RbSO₂F in P2₁/m, #11 | r2SCAN | computed VBM–CBM gap: 4.6 eV
LiRhF6 in R-3 | HSE06 | computed VBM–CBM gap: 1.9 eV
C10H8N2Se in P-1 | HSE06 | computed VBM–CBM gap: 3.8 eV
Ca₆CeTe₈ in Fm3̄m, #225 | r2SCAN+rVV10 | computed VBM–CBM gap: 0.7 eV
NaCuTiO₃ in Pnma, #62 | HSE06 | computed VBM–CBM gap: 2.9 eV
L12 MnNi₃ in Pm3̄m, #221 | r2SCAN | computed VBM–CBM gap: 0.0 eV; vs lab value: band gap 0 eV (ordered fcc, metallic, no gap)
AgCu₂PS₄ in Pmn2₁, #31 | HSE06 | computed VBM–CBM gap: 2.4 eV
Sr2MoO4 in Pbca | HSE06 | computed VBM–CBM gap: 1.2 eV; vs lab value: Sr2MoO4 (I4/mmm): band gap 0 eV (a metal, no gap)
TbErCu₂O₄ in P3̄m1, #164 | HSE06 (remark: 4f levels left out) | computed VBM–CBM gap: 3.9 eV
WNi₂Rh₆ in C2/m, #12 | r2SCAN | computed VBM–CBM gap: 0.0 eV
Rb3PaU2Se6 in C2/m | HSE06 | computed VBM–CBM gap: 0.0 eV
BaAg2SiSe3S in Cm | HSE06 | computed VBM–CBM gap: 1.4 eV
Hf₃ZrC₂Sb₂ in P3m1, #156 | r2SCAN | computed VBM–CBM gap: 0.0 eV
Ba₂Ag₂ZnO₂Se₂ in I4/mmm, #139 | HSE06 | computed VBM–CBM gap: 1.4 eV
RhIr₃ in Pm3̄m, #221 | HSE06 | computed VBM–CBM gap: 0.0 eV
PbTaNbO₆ in P3̄1c, #163 | HSE06 | computed VBM–CBM gap: 3.5 eV